Within DFT (PBEsol), rock-salt HfN (biaxially strained by -3.6% in the (110) plane) is found to have an average volume per atom of 11 A^3/atom. When unstrained HfN (Fm-3m) is measured, the volume is 11.53 Å³/atom (diffraction). Within LAK, α-Mg<sub>3</sub>Sb<sub>2</sub> (biaxially strained by +1.5% in the (0001) plane) is found to have an average volume per atom of 27 A^3/atom. In experiments on unstrained Mg3Sb2 (P-3m1), the volume is 26.18 Å³/atom (diffraction). Within DFT (PBEsol), Au (Fm-3m) (+1.5% biaxial strain in the (110) plane) is found to have an average volume per atom of 17 A^3/atom. In experiments on unstrained Au (Fm-3m), the volume is 16.96 Å³/atom (diffraction). Cu was studied in SevenNet-0 (machine-learned potential), where its average volume per atom equals 12 A^3/atom. In experiments on Cu (Fm-3m), the volume is 11.81 Å³/atom (diffraction).